Si2GeO6 in C222, #21 by DFT-PBEsol → theoretical band gap 4.76 eV
PtNiGeSi(010) slab in Pmc21, #26, slab thickness = 11.8 Å by PW91 (remark: doubtful: it includes the strain energy of another functional's geometry) → surface energy σ 1.60 J m-2
GaP (gallium phosphide) in R-3m, #166, neutral V(P), 28-atom supercell by DFT-PBE (remark: doubtful) → net spin magnetization integrated over the cell 0.401 Bohr magnetons, max. atomic spin moment ms 0.028 Bohr magnetons
wurtzite cadmium telluride(11-20) slab in P63mc, #186, slab thickness = 11.7 Å by HSE06@PBE → theoretical minimum direct energy gap 2.039 eV [observed: CdTe (P63mc): band gap 1.47 eV (film, UV-Vis absorption)]
stishovite (silica) in P42/mnm, #136 by DFT-PBEsol → unit-cell parameter a 4.185 angstrom, lattice constant c 2.673 angstrom [observed: a = 4.18, c = 2.668 Å (stishovite)]
BaSrCd4P4 in P-1 by DFT (r2SCAN) → unit-cell parameter a 4.393 angstrom, b-axis lattice constant 7.604 angstrom, lattice constant c 8.652 angstrom
In2AlAs3 in Cm, #8, neutral In(Al), 30-atom supercell by hybrid DFT (HSE06) → theoretical largest eigenvalue gap in the neighborhood of the Fermi level 0.946 eV, theoretical highest occupied to lowest unoccupied eigenvalue gap 0.946 eV
WMo2(001) slab in Fmmm, #69, slab thickness = 20.0 Å by DFT-PBEsol → surface energy σ 3.15 J m-2